GaCs4PCl12 [#166] was studied in HSE03, where its calculated direct gap Eg,dir equals 1.736 eV.
Ga5As4Sb [Cm] was studied in HSE06@PBE, where its calculated direct gap Eg,dir equals 0.905 eV.
Ge4N4OS [#8] (+1% uniaxial strain parallel to [010]) was studied in HSE06@PBE, where its calculated direct gap Eg,dir equals 4.146 eV.
ordered Mg0.5Zn0.5O [#123] (-1% uniaxial strain parallel to [100]) was studied in HSE06, where its calculated direct gap Eg,dir equals 4.988 eV. In the lab, Mg0.5Zn0.5O (alloy, P63mc) shows a band gap of 4.5 eV (film).
Within PBEsol, 2H-silicon carbide [#186] (under biaxial strain of +0.8% in the (10-10) plane) is found to have a calculated direct gap Eg,dir of 3.811 eV. Experiment gives unstrained SiC (3C, F-43m) a smallest direct gap of 6.0 eV (298 K).
Within optB88-vdW, W2Mo2S3Se5 [P3m1] (-0.75% biaxial strain in the (0001) plane) is found to have a calculated direct gap Eg,dir of 1.258 eV.
Within HSE06@PBE, rhombohedral lithium niobate [#161] (initially R3c) is found to have a calculated direct gap Eg,dir of 5.511 eV. In the lab, it shows a smallest direct gap of 4.3 eV (single crystal, 298 K, direct transition).
Within HSE06@PBE, Sr3Zr2PbO9 [P4/mmm] is found to have a calculated direct gap Eg,dir of 3.119 eV.
Within PBE, Al2BiLuO6 [#225] is found to have a calculated direct gap Eg,dir of 2.159 eV.
In2AlGa3N6 [#157] (-1.5% uniaxial strain parallel to [1-100]) was studied in r2SCAN, where its calculated direct gap Eg,dir equals 1.615 eV.
GeSc2Se2Te2 [I-4m2] (+1.5% biaxial strain in the (001) plane) was studied in PBE0 (remark: doubtful: the step to a band edge, which was taken from another method's bands, may not hold here), where its calculated direct gap Eg,dir equals 1.667 eV.
Al3PAs2 [#44] was studied in r²SCAN+rVV10, where its calculated direct gap Eg,dir equals 1.893 eV.
Pb2ScSbO6 [#123] ((100) biaxial strain, ε∥ = +3.6%, ε⊥ = 0) was studied in HSE06, where its calculated direct gap Eg,dir equals 3.243 eV.
Within PBEsol, ordered Ga0.25Al0.75N [#6] (+3.6% [100]/[010] shear strain) is found to have a calculated direct gap Eg,dir of 3.368 eV. When Ga0.25Al0.75N (alloy, wurtzite, P63mc) is measured, the band gap is 5.25 eV (film, 300 K, deep-UV photoluminescence).
Within GW (G₀W₀@LDA), zinc blende ZnS [#216] is found to have a calculated direct gap Eg,dir of 3.188 eV. Experiment gives it a band gap of 3.7 eV (zinc blende).
Within PBEsol, ordered Ga0.75Al0.25P0.75As0.25 [#160] (under biaxial strain of -3% in the (11-20) plane) is found to have a calculated direct gap Eg,dir of 1.121 eV.
Within HSE06@PBE, ZnNaP [#129] (-1.5% uniaxial strain parallel to [001]) is found to have a calculated direct gap Eg,dir of 1.640 eV.
Li4AsF [R-3m] was studied in PBE, where its calculated direct gap Eg,dir equals 1.283 eV.
Within PBE, ZrAg2SrS4 [#35] is found to have a calculated direct gap Eg,dir of 1.112 eV.
Within HSE06, hafnium silicate [#109] is found to have a calculated direct gap Eg,dir of 5.097 eV.
SrBaHf2O6 [P4/mmm] was studied in PBE, where its calculated direct gap Eg,dir equals 3.936 eV.
Within r2SCAN, ordered GaP0.75As0.25 [#38] (at a pressure of 3 GPa) is found to have a calculated direct gap Eg,dir of 1.717 eV.
CaZnO2 [P-4m2] was studied in RPBE+D3+U, where its calculated direct gap Eg,dir equals 2.195 eV.
Within PBEsol, K2SeO [P63mc] (+0.8% uniaxial strain along [0001]) is found to have a calculated direct gap Eg,dir of 0.861 eV.
Within PBEsol, tetragonal barium titanate is found to have a calculated direct gap Eg,dir of 2.243 eV. In experiments on it, the smallest direct gap is 3.05 eV (298 K, optical absorption).
Li2TaNbO6 [R3] (+1% uniaxial strain along [0001]) was studied in GLLB-SC, where its calculated direct gap Eg,dir equals 6.026 eV.
Hf2SnSiO8 [Cmm2] was studied in mBJ, where its calculated direct gap Eg,dir equals 4.289 eV.
Within PBE0, ordered AlAs0.5P0.5 [#160] (under biaxial strain of +0.5% in the (11-20) plane) is found to have a calculated direct gap Eg,dir of 3.626 eV.
ordered CdS0.5Se0.5 [#156] was studied in r2SCAN, where its calculated direct gap Eg,dir equals 1.196 eV.
Within PBE+D4, ordered AlAs0.5Sb0.5 [#115] is found to have a calculated direct gap Eg,dir of 0.833 eV.
Within PBE, SnSiGe [#8] (under biaxial strain of -0.8% in the (100) plane) (remark: doubtful: the gap is so narrow that the bands may be crossed or inverted) is found to have a calculated direct gap Eg,dir of 0.029 eV.
ordered Sn0.2Si0.8C [#82] (at a pressure of 3 GPa) was studied in PBE+D3(BJ), where its calculated direct gap Eg,dir equals 2.306 eV.